At the GGA-PBE level, ordered TaAs0.5P0.5 (space group Imm2, #44) shows a mean atomic volume of 17 Å^3/atom. According to GGA-PBE, In2Cd3SiO8 (space group Cm, #8) has a mean atomic volume of 14 Å^3/atom. At the GGA-PBE level, MgSr2BaGe2O8 (space group P-3m1, #164) (-3% (0001) biaxial strain) shows a mean atomic volume of 14 Å^3/atom. At the SevenNet-0 (machine-learned potential) level, cubic cesium lead trifluoride (space group Pm-3m, #221) shows a mean atomic volume of 24 Å^3/atom. When it is measured, the volume is 22.12 Å³/atom (diffraction). At the PET-OMat-S (machine-learned potential) level, SnGe3SSe3 (space group Pmm2) (at 4 GPa) shows a mean atomic volume of 22 Å^3/atom. At the SevenNet-0 (machine-learned potential) level, rutile CrO2 (space group P42/mnm) (+0.5% uniaxial strain along [001]) shows a mean atomic volume of 10 Å^3/atom. As measured, unstrained CrO2 (P42/mnm) has a volume of 9.50 Å³/atom (diffraction). At the SevenNet-l3i5 (machine-learned potential) level, PbSn3SeS3 (space group Immm, #71) shows a mean atomic volume of 26 Å^3/atom. At the GGA-PBEsol level, the tantalum niobium carbide TaNb2C3 (space group Immm, #71) (-1.5% axial strain in the [001] direction) shows a mean atomic volume of 11 Å^3/atom.